Na<sub>3</sub>AlF<sub>6</sub> (space group P2<sub>1</sub>/c, no. 14) by BLYP -> cell parameter a 5.502 Å, lattice constant b 5.703 Å, cell parameter along the c axis 9.652 Å, β angle 124.56 degrees; vs lab value: a = 5.414 Å (monoclinic alpha phase, 295 K, P21/n setting, diffraction, on the paper's own axes)
rock-salt BaSe by B3LYP -> G<sub>iso</sub> 21.7 GPa, isotropic Young's modulus 53.8 GPa, orientation-averaged Poisson's ratio 0.243, elastic modulus C<sub>11</sub> 75.5 GPa, elastic modulus C<sub>12</sub> 14.5 GPa, elastic modulus C<sub>13</sub> 14.5 GPa
orthorhombic LaFeO<sub>3</sub> (space group Pnma, no. 62) by r²SCAN -> calculated band-gap energy 1.76 eV
cubic GaAs by r2SCAN+D4 -> cell parameter a 5.643 Å; vs lab value: a = 5.653 Å (cubic)
SrGe<sub>2</sub> (space group P-3m1, no. 164) by MS2 -> cell parameter a 4.096 Å, cell parameter along the c axis 5.175 Å; vs lab value: a = 4.104, c = 5.165 Å (experimental value quoted from Evers et al.)
spinel ZnCr<sub>2</sub>S<sub>4</sub> (space group Fd-3m, no. 227) by MS2 -> heat of formation -0.99 eV/atom
monoclinic Sr<sub>2</sub>CaWO<sub>6</sub> by LAK -> calculated minimum direct band gap 3.74 eV; vs lab value: band gap = 3.51 eV (double perovskite, powder, optical gap quoted from earlier work)
Tl<sub>2</sub>CeP<sub>2</sub>S<sub>7</sub> (space group P2<sub>1</sub>/c, no. 14) by SCAN -> magnetization M 0.08 μB per atom
Ni<sub>4</sub>B<sub>3</sub> (space group Pnma, no. 62) by revPBE -> cell parameter a 12.026 Å, lattice constant b 3.013 Å, cell parameter along the c axis 6.617 Å; vs lab value: a = 11.954, b = 2.982, c = 6.568 Å (diffraction, on the paper's own axes)
rock-salt YN by PBE -> cell parameter a 4.907 Å; vs lab value: a = 4.877 Å (NaCl type, 296 K)
Lu (space group P6<sub>3</sub>/mmc, no. 194) by RPBE -> average volume per atom 30.4 Å3/atom; vs lab value: volume = 29.69 Å³/atom (diffraction)
CsCl-type ScPd by HSE06 -> heat of formation -0.99 eV/atom; vs lab value: formation enthalpy = -178 kJ/mol (give or take 0.023, by direct synthesis calorimetry)
AlTi<sub>4</sub>N<sub>3</sub> (space group P6<sub>3</sub>/mmc, no. 194) by optB88-vdW -> average volume per atom 11.3 Å3/atom; vs lab value: volume = 11.33 Å³/atom (diffraction)
mullite-type Bi<sub>2</sub>Ga<sub>4</sub>O<sub>9</sub> by revPBE+D3 -> K<sub>0</sub> 90 GPa; vs lab value: bulk modulus = 102 GPa (synchrotron powder XRD in diamond anvil cell)
Cs<sub>2</sub>Ba<sub>3</sub>(P<sub>2</sub>O<sub>7</sub>)<sub>2</sub> (space group P2<sub>1</sub>2<sub>1</sub>2<sub>1</sub>, no. 19), r²SCAN-relaxed geometry by CAM-B3LYP -> calculated band-gap energy 9.67 eV
rock-salt LiBr by HSEsol -> cell parameter a 5.412 Å; vs lab value: a = 5.5 Å (rock-salt, powder X-ray diffraction)
witherite (BaCO<sub>3</sub>) by BEEF-vdW -> cell parameter a 6.636 Å, lattice constant b 5.388 Å, cell parameter along the c axis 8.978 Å; vs lab value: a = 6.436, b = 5.31, c = 8.912 Å (298 K, diffraction, on the paper's own axes)
hexagonal Mn<sub>3</sub>Ge (space group P6<sub>3</sub>/mmc, no. 194) by revPBE -> cell parameter a 5.191 Å, cell parameter along the c axis 4.266 Å; vs lab value: a = 5.347 Å (D0_19, composition Mn3.4Ge)
Zn2In2S5 (space group R3m), on the r2SCAN+rVV10 structure by mBJ -> calculated minimum direct band gap 0.60 eV; vs lab value: band gap = 2.65 eV (IIIa, 77 K, direct, E perpendicular to c, reflection)
Heusler Rh<sub>2</sub>CuSn (space group Fm-3m, no. 225) by optB86b-vdW -> cell parameter a 6.171 Å; vs lab value: a = 6.146 Å (diffraction)
alpha-NbO<sub>2</sub> (space group I4<sub>1</sub>/a, no. 88) by BEEF-vdW -> elastic modulus C<sub>33</sub> 333 GPa, elastic modulus C<sub>44</sub> 85.4 GPa, elastic modulus C<sub>66</sub> 55.1 GPa; vs lab value: C33 = 388 GPa (295 K, ultrasonic velocities), C44 = 94 GPa (low-temperature phase (distorted rutile), single crystal, low temperature), C66 = 57 GPa (low-temperature phase (distorted rutile), at low temperature)
PbCu<sub>2</sub>O<sub>2</sub> (space group C2/c, no. 15), r²SCAN-relaxed geometry by B3LYP -> calculated minimum direct band gap 2.25 eV; vs lab value: band gap = 1.7 eV (powder, optical measurement)
C15 LaIr<sub>2</sub> by RPBE -> cell parameter a 7.784 Å; vs lab value: a = 7.688 Å (C15 Cu2Mg type)
alpha-Zr by HSEsol -> Θ<sub>D</sub> 327 K; vs lab value: Debye temperature = 291 K (calorimetric, low-temperature limit)
LiSrAl<sub>3</sub>N<sub>4</sub> (space group P-1, no. 2) by optB88-vdW -> heat of formation -1.41 eV/atom
LaPt (space group Cmcm) by r2SCAN+D4 -> cell parameter a 3.972 Å, lattice constant b 11.135 Å, cell parameter along the c axis 4.531 Å; vs lab value: a = 3.974, b = 11.037, c = 4.558 Å (on the paper's own axes)
rock-salt LaN (space group Fm-3m) by r2SCAN0 -> cell parameter a 5.293 Å; vs lab value: a = 5.28 Å (rock-salt)
KAg<sub>11</sub>V<sub>4</sub>O<sub>16</sub> (space group Pbca, no. 61) by HSE06+D3 -> average volume per atom 14.1 Å3/atom
delta-VN by optB86b-vdW -> elastic modulus C<sub>33</sub> 652 GPa, elastic modulus C<sub>44</sub> 126 GPa, elastic modulus C<sub>66</sub> 126 GPa; vs lab value: VN (Fm-3m): C44 = 133 GPa (film, line-focus acoustic microscopy)
Cu<sub>3</sub>CdTi<sub>4</sub>O<sub>12</sub> (space group Im-3, no. 204) by r2SCAN+rVV10 -> average volume per atom 10.0 Å3/atom; vs lab value: volume = 10.09 Å³/atom (diffraction)
marcasite FeTe<sub>2</sub> (space group Pnnm, no. 58) by r2SCAN+D4 -> site-resolved spin magnetic moment of Fe 0.00 μ_B
La<sub>4</sub>FeSb<sub>2</sub>Se<sub>10</sub> (space group Pbcm, no. 57) by r2SCANh -> calculated minimum direct band gap 1.48 eV